formula  space group  case  functional  remark  result  experiment
ordered K0.5Li0.5TaO3  R32, rhombohedral  -  TPSS  doubtful: it includes the strain energy of another functional's geometry  formation enthalpy -2.62 eV per atom  -
ordered AlP0.75As0.25  I-42m, tetragonal  -1% isotropic strain within the (001) plane  MACE-MPA-0 (machine-learned potential)  -  strain energy 1.556 meV per atom; ⟨σ_∥⟩ (tension positive) -1.176 GPa  -
NaCl-type thallium iodide  -  -  LDA  -  computed band gap 1.83 eV  TlI (Cmcm): band gap 2.87 eV (single crystal, 2 K, polarised reflectance)
beta-cristobalite silica  I-42d, tetragonal  -0.5% isotropic strain within the (001) plane  GGA-PBE  -  total (electronic + ionic) dielectric constant 3.9  unstrained SiO2 (amorphous, fused quartz): static permittivity 3.9 (at 1 MHz)
ZrPtSi  Pnma  +1.5% shear strain between [100] and [001]  PET-OMat-S (machine-learned potential)  -  strain energy 1.143 meV per atom; τ_shear 1.474 GPa  -
Li2VSe2  P-4m2, tetragonal  P-4m2 chemical order, 33% hetero-pairs  r²SCAN  -  DOS within ~0.4 eV of E_F 0.346 states/eV per atom; spin polarization near E_F 99.57 %; max. atomic spin moment m_s 2.586 μB  -
In2AlP2As  P3m1, trigonal  -  GGA-PBEsol  -  unit-cell parameter a 4.103 Å; lattice constant c 10.09 Å; ρ_calc 4.441 g/cm³; average distance from each atom to its closest neighbor 2.491 Å  -
Nb3MoSi8  P2/m, monoclinic  -  WC  -  DOS within ~0.4 eV of E_F 0.300 states/eV per atom  -
TaMoS2Te2  P3m1, trigonal  -  PBE+D3(BJ)  -  V/N 21.1 Å³ per atom  -
PbSiC2  P-4m2, tetragonal  -  GGA-PBE  -  V/N 14.1 Å³ per atom  -
Pb2BiNbO6  Amm2, orthorhombic  -  RPBE  doubtful: it relaxed to a cell whose proportions differ from the given one's by over 8%  m_e* 0.52 m_e  -
TaNb2W3C5  Cm, monoclinic  -  GGA-PBEsol  -  V/N 11.4 Å³ per atom  -